crystal	symmetry	method	high-frequency dielectric constant ε∞ (r2SCAN)	expt.
Tl4TeO5	P-1	r²SCAN	6.25	-
HfZrO4	P-4m2	r²SCAN	4.90	-
Rb2Al2Se3S	P1	r²SCAN	3.65	-
Cs2Te	Fm-3m	r²SCAN	3.29	-
PbPdCl6	R-3m	r²SCAN	6.82	-
Na2MgH4	I4/mmm	r²SCAN	3.09	-
layered perovskite Rb2MgF4	-	r²SCAN	2.08	-
CsZn4P3	P4/mmm	r²SCAN	8.65	-
MgS2O7	C2	r²SCAN	2.14	-
LiTl2LuF6	Fm-3m	r²SCAN	2.94	-
MgZn2BeTe4	I-4	r²SCAN	6.83	-
ZrSe2S	Pnma	r²SCAN	8.30	-
K2AlF5	P4/mmm	r²SCAN	1.81	-
sulvanite-type Cu3TaSe4	-	r²SCAN	6.80	-
Ca2AsI	R-3m	r²SCAN	5.66	-
α-NaFeO2-type SrHfN2	R-3m	r²SCAN	8.57	-
rhombohedral perovskite BiAlO3	-	r²SCAN	5.43	-
LuTaO4	Pnna	r²SCAN	4.40	LuTaO4 (M'-type fergusonite, P2/a, P2/c): electronic permittivity 4.18 (ceramic, 300 K, infrared reflectivity fit)
CdAl3P3Se	P3m1	r²SCAN	7.16	-
zinc-blende CdTe	F-43m	r²SCAN	7.46	electronic permittivity 7.21
MgHfN2	R-3m	r²SCAN	7.16	-
SrCaCu4S4	P2/m	r²SCAN	7.44	-
dolomite-type SrSn(BO3)2	R-3	r²SCAN	3.01	-
antifluorite Sr2Si	-	r²SCAN	9.34	-